When Y<sub>3</sub>Sc<sub>2</sub>InN<sub>6</sub> (Cm, No. 8) is calculated with optB86b-vdW, the calculated widest band gap in the vicinity of the Fermi level is 0.632 eV and the calculated HOMO-LUMO gap is 0.632 eV.
When the V<sub>S</sub><sup>0</sup> defect in a sheet of Hf<sub>2</sub>SnS<sub>6</sub> (36-atom host supercell) is calculated with HSE06, the calculated widest band gap in the vicinity of the Fermi level is 1.510 eV and the calculated HOMO-LUMO gap is 1.510 eV.
When SrAcO2I (I4mm) is calculated with MS-B86bl, the calculated widest band gap in the vicinity of the Fermi level is 3.720 eV and the calculated HOMO-LUMO gap is 3.720 eV.
When the Hg<sub>i</sub><sup>0</sup> defect in CsRbHgSn (Amm2, No. 38) (32-atom host supercell) is calculated with HSE06, the calculated widest band gap in the vicinity of the Fermi level is 0.742 eV and the calculated HOMO-LUMO gap is 0.742 eV.
When CsAuTe<sub>2</sub>Se (C2/c, No. 15) is calculated with HSE06, the calculated widest band gap in the vicinity of the Fermi level is 1.383 eV and the calculated HOMO-LUMO gap is 1.383 eV.
We ran r2SCAN on the Ge<sub>N</sub> defect in La<sub>4</sub>N<sub>2</sub>Se<sub>3</sub> (C2/c, No. 15) (Ge doping level: 25%) and found that its calculated widest band gap in the vicinity of the Fermi level is 0.754 eV and its calculated HOMO-LUMO gap is 0.000 eV.
When Bi substituting for Te (site 1 of 3) in HgZn4Te5 (I-4m2) (1 in 25) is calculated with HSE06, the calculated widest band gap in the vicinity of the Fermi level is 0.946 eV, the calculated HOMO-LUMO gap is 0.127 eV and the maximum local spin moment is 0.239 μ_B.
When the Co<sub>Ti</sub> defect in antiferrodistortive SrTiO<sub>3</sub> (sublattice concentration 1/8) is calculated with DD-PBE0 (remark: doubtful: the run may have ended in a false, metastable or unconverged electronic or spin state), the calculated widest band gap in the vicinity of the Fermi level is 1.331 eV, the calculated HOMO-LUMO gap is 1.331 eV, the total magnetic moment per cell is 1 μ_B and the maximum local spin moment is 0.987 μ_B. Experimentally, undoped SrTiO3 (perovskite, I4/mcm) has a band gap of 3.26 eV (single crystal, 3 K, optical absorption).
We ran DD-r2SCANH on the Ti<sub>Y</sub> defect in KYIn<sub>2</sub>Cl<sub>6</sub> (R3, No. 146) (sublattice concentration 1/4) (remark: doubtful) and found that its calculated widest band gap in the vicinity of the Fermi level is 4.396 eV.
We ran HSE06 on the V<sub>O</sub><sup>0</sup> defect (site 1 of 2) in Ac<sub>2</sub>ZnMnO<sub>6</sub> (C2/m, No. 12) (30-atom host supercell) (remark: doubtful: the moment doesn't fit the electron count, so bands are partly filled on this k-mesh) and found that its calculated widest band gap in the vicinity of the Fermi level is 1.840 eV, its calculated HOMO-LUMO gap is 0.000 eV, its total magnetic moment per cell is 10 μ_B and its maximum local spin moment is 3.298 μ_B.
When B at the Zn position in Ba2ZnO3 (C2/c, No. 15) (on 1 of 4 sublattice sites) is calculated with r2SCANh (remark: doubtful: a hybrid seldom loses a moment, so this one has probably kept a false state from its start), the calculated widest band gap in the vicinity of the Fermi level is 3.488 eV, the calculated HOMO-LUMO gap is 0.000 eV, the total magnetic moment per cell is 0.000 μ_B and the maximum local spin moment is 0.000 μ_B.
When the In<sub>Al</sub> defect (next to 2 As and 2 P) in Ga<sub>2</sub>AlP<sub>2</sub>As (Pmm2, No. 25) (sublattice concentration 1/4) is calculated with HSE06, the calculated widest band gap in the vicinity of the Fermi level is 1.995 eV and the calculated HOMO-LUMO gap is 1.995 eV.
When the Cl<sub>F</sub> defect in Tl<sub>2</sub>GeF<sub>6</sub> (Fm-3m, No. 225) (sublattice concentration 1/24) is calculated with LDA, the calculated widest band gap in the vicinity of the Fermi level is 4.180 eV and the calculated HOMO-LUMO gap is 4.180 eV.
When the V<sub>Mg</sub><sup>0</sup> defect in Mg<sub>6</sub>SiO<sub>8</sub> (Fm-3m, No. 225) (60-atom host supercell) is calculated with HLE16, the calculated widest band gap in the vicinity of the Fermi level is 6.108 eV and the calculated HOMO-LUMO gap is 0.000 eV.
We ran PBEsol on the Lu<sub>Ba</sub> defect in cubic BaSnO<sub>3</sub> (sublattice concentration 1/8) and found that its calculated widest band gap in the vicinity of the Fermi level is 1.100 eV and its calculated HOMO-LUMO gap is 0.000 eV. Experiment gives undoped BaSnO3 (cubic perovskite, Pm-3m) a band gap of 3.17 eV (single crystal, 5 K, optical absorption).
We ran PBEsol on Ca substituting for In in corundum-type In2O3 (R-3c) (1 in 16) and found that its calculated widest band gap in the vicinity of the Fermi level is 1.319 eV and its calculated HOMO-LUMO gap is 0.000 eV. Measurements on undoped In2O3 (corundum type, R-3c) find a band gap of 3.0 eV (approximate).
When the Ti<sub>Ge</sub> defect in Ge (P-3m1, No. 164) (sublattice concentration 1/36) is calculated with r2SCAN50, the calculated widest band gap in the vicinity of the Fermi level is 3.015 eV and the calculated HOMO-LUMO gap is 3.015 eV.
When the Ir<sub>Sr</sub> defect in tetragonal SrHfO<sub>3</sub> (sublattice concentration 1/6) is calculated with PBEsol, the calculated widest band gap in the vicinity of the Fermi level is 0.891 eV and the calculated HOMO-LUMO gap is 0.000 eV. In the lab, undoped SrHfO3 (cubic perovskite, Pm-3m) shows a band gap of 6.1 eV.
We ran r2SCAN50 on the V<sub>Mg</sub><sup>0</sup> defect (site 1 of 2) in Mg<sub>3</sub>NiO<sub>4</sub> (Cmmm, No. 65) (32-atom host supercell) and found that its calculated widest band gap in the vicinity of the Fermi level is 4.692 eV, its calculated HOMO-LUMO gap is 2.614 eV, its total magnetic moment per cell is 6 μ_B and its maximum local spin moment is 1.811 μ_B.
When the Te<sub>As</sub> defect in GaAlPAs (Pmm2, No. 25) (Te doping level: 10%) is calculated with HSE06, the calculated widest band gap in the vicinity of the Fermi level is 1.750 eV and the calculated HOMO-LUMO gap is 0.000 eV.
When ZnAlAsS (R3m, No. 160) is calculated with r2SCANh, the calculated widest band gap in the vicinity of the Fermi level is 2.372 eV and the calculated HOMO-LUMO gap is 2.372 eV.
We ran HSE06 on an isolated sheet of CrSeBr and found that its calculated widest band gap in the vicinity of the Fermi level is 1.177 eV, its calculated HOMO-LUMO gap is 1.177 eV and its maximum local spin moment is 3.109 μ_B.
We ran HISS on a neutral Hf-on-Ti antisite (next to 4 S and 2 Se) in a sheet of Hf3Ti2S4Se6 (30-atom cell) and found that its calculated widest band gap in the vicinity of the Fermi level is 1.361 eV and its calculated HOMO-LUMO gap is 1.361 eV.
When the V<sub>F</sub><sup>0</sup> defect (site 3 of 3) in FrY<sub>2</sub>F<sub>7</sub> (Cmmm, No. 65) (30-atom host supercell) is calculated with PBEsol, the calculated widest band gap in the vicinity of the Fermi level is 5.321 eV and the calculated HOMO-LUMO gap is 0.537 eV.
We ran GW (G0W0@r2SCAN) on the Te<sub>Se</sub><sup>0</sup> defect in SrAg<sub>2</sub>SeTe (P3m1, No. 156) (30-atom host supercell) and found that its calculated widest band gap in the vicinity of the Fermi level is 1.282 eV and its calculated HOMO-LUMO gap is 1.282 eV.
We ran r2SCAN+rVV10 on the Co<sub>Cr</sub> defect in NaCrSe<sub>2</sub> (P-3m1, No. 164) (sublattice concentration 1/9) and found that its calculated widest band gap in the vicinity of the Fermi level is 0.960 eV and its calculated HOMO-LUMO gap is 0.960 eV.
We ran HSE06 on open-framework Si (Si24) (Cmcm, No. 63) and found that its calculated widest band gap in the vicinity of the Fermi level is 1.027 eV and its calculated HOMO-LUMO gap is 1.027 eV. In the lab, it shows a band gap of 1.3 eV (open-framework Si24, quasidirect).
We ran HSE06 on HfGe<sub>2</sub>Si<sub>3</sub>N<sub>8</sub> (C2/m, No. 12) and found that its calculated widest band gap in the vicinity of the Fermi level is 2.551 eV and its calculated HOMO-LUMO gap is 2.551 eV.
When the In<sub>Ag</sub> defect in AgC<sub>4</sub>N<sub>3</sub> (Ima2, No. 46) (sublattice concentration 1/4) is calculated with HSE06+D3(BJ), the calculated widest band gap in the vicinity of the Fermi level is 3.803 eV and the calculated HOMO-LUMO gap is 3.803 eV.
When the Zn<sub>Al</sub> defect (site 2 of 2) in InAlO<sub>3</sub> (R3, No. 146) (sublattice concentration 1/8) is calculated with LDA, the calculated widest band gap in the vicinity of the Fermi level is 2.243 eV and the calculated HOMO-LUMO gap is 0.000 eV.
When Hf2ZrSnSe8 (P3m1) is calculated with PBEsol, the calculated widest band gap in the vicinity of the Fermi level is 0.263 eV and the calculated HOMO-LUMO gap is 0.263 eV.
We ran BEEF-vdW on the V<sub>Hg</sub><sup>0</sup> defect (site 1 of 3) in Cd<sub>4</sub>Hg<sub>3</sub>ZnS<sub>8</sub> (Pm, No. 6) (32-atom host supercell) and found that its calculated widest band gap in the vicinity of the Fermi level is 0.891 eV and its calculated HOMO-LUMO gap is 0.000 eV.